Q: What does SOGGA give for Hg2Mg4S3Se3 (P3m1, No. 156)?
A: The elastic-constant Debye temperature T_D is 207.9 K.

Task: estimate the DFT-r2SCAN result for Ti3Ir2NiZnAl2 (Amm2, No. 38).
Answer: DOS within ~0.2 eV of E_F 0.537 states/eV per atom

Task: estimate the MS-PBEl result for Nb2AuC (P63/mmc, No. 194).
Answer: volume 14.8 Å^3/atom

Q: What does DFT (LDA) give for BeGeP2 (I-42d, No. 122)?
A: The enthalpy of formation is -0.29 eV atom⁻¹.

Q: What does SevenNet-0 (machine-learned potential) give for Al5Sb3As2 (Cm, No. 8) ((001) plane strained biaxially by +1.5%)?
A: The volume is 27.6 Å^3/atom.

As measured, NiSi2 (Fm-3m) has a volume of 13.17 Å³/atom (diffraction).
Task: estimate the DFT-PBEsol result for nickel disilicide (I4/mcm, No. 140).
Answer: volume 12.2 Å^3/atom

Task: estimate the rigid-ion Morse (force field) result for TiGeO4 (Cmmm, No. 65) (ε = +1.5% along [001], all other strain components zero).
Answer: strain energy 3.406 meV/atom and uniaxial stress (tension positive) 7.195 GPa

Task: estimate the LAK result for YScAlN3 (P3m1, No. 156) (+2% uniaxial deformation along [0001]).
Answer: calculated direct band gap 2.187 eV

Q: What does DFT-PBEsol give for TaCu3Al2 (P4/mmm, No. 123)?
A: The bulk modulus K is 158 GPa.

Q: What does HSEsol give for Au2SiTe3 (Cmc21, No. 36)?
A: The calculated band gap is 1.27 eV.

Task: estimate the DFT-PBEsol result for LaSi2Sb (P4/mmm, No. 123).
Answer: ω_max(Γ) of the simulation cell 235.7 cm⁻¹

Task: estimate the DFT-r2SCAN result for Sc3Zn4Si2 (P-62m).
Answer: e-ph resistivity at 300 K (I ∥ ab) 36.24 μΩ·cm, c-axis electron-phonon resistivity at 300 K 36.56 μΩ·cm, total EPC strength λ 0.246 and electronic mean free path at T = 300 K 8.190 nm

Q: What does DFT-HSE06 give for Cu3Sn4 (C2/m, No. 12)?
A: The enthalpy of formation is 0.03 eV atom⁻¹.

Task: estimate the DFT-HSE06 result for LiRu2Si (Fm-3m, No. 225).
Answer: volume 11.8 Å^3/atom

Task: estimate the DFT (LDA) result for MnFe2Zn4 (R-3m, No. 166).
Answer: DOS within ~0.2 eV of E_F 0.917 states/eV per atom, degree of spin polarisation around E_F -37.57 % and maximum local spin moment 2.360 Bohr magnetons

Q: What does M11-L give for RbKNb2O6 (R3m)?
A: The electron effective mass m* is 0.98 m_e.

Task: estimate the DFT-r2SCAN result for Cs2InGaH4 (Amm2, No. 38).
Answer: volume 24.6 Å^3/atom

Q: What does DFT-r2SCAN give for Tl3In2P3S3 (Pmm2, No. 25)?
A: The directional harmonic mean hole mass ⟨1/m_h*⟩⁻¹ is 0.508 m_e, the ω_max(Γ) of the simulation cell is 332.0 cm⁻¹ and the alloy formation enthalpy from the Pmm2 parent compounds In5P3S3 and Tl5P3S3 is 10.30 meV/atom.

In experiments on unstrained NiGe (Pnma), the volume is 13.40 Å³/atom (diffraction).
Q: What does r²SCAN+SOC give for orthorhombic nickel germanide (Pnma, No. 62) ((010) plane strained biaxially by +1.6%)?
A: The volume is 13.4 Å^3/atom.

Q: What does PET-MAD-S 1.6 (machine-learned potential) give for Zr3O (R-3c)?
A: The lowest optical phonon frequency at Γ (imaginary shown as negative) is 107.2 cm⁻¹.

Measurements on unstrained MnPd (CuAuI type, P4/mmm) find an ordered moment of 4.4 μB (for Mn, 298 K, neutron diffraction).
Task: estimate the r²SCAN+SOC result for L10 MnPd (P4/mmm, No. 123) (-2.25% uniaxial deformation along [110]).
Answer: DOS within ~0.4 eV of E_F 0.446 states/eV per atom, maximum local spin moment 4.162 Bohr magnetons and maximum absolute local orbital moment 0.005 Bohr magnetons

Task: estimate the DFT-PBEsol result for AgAlSnTe4 (I-4) (remark: without LO-TO splitting).
Answer: highest-frequency Γ mode without LO–TO splitting 308 cm⁻¹

Q: What does DFT-r2SCAN give for FeIn (P6/mmm, No. 191)?
A: The lowest optical phonon frequency at Γ (imaginary shown as negative) is 56.11 cm⁻¹.

Task: estimate the DFT-HSE06 result for NaMnSb (P4/nmm, No. 129).
Answer: calculated band gap 1.72 eV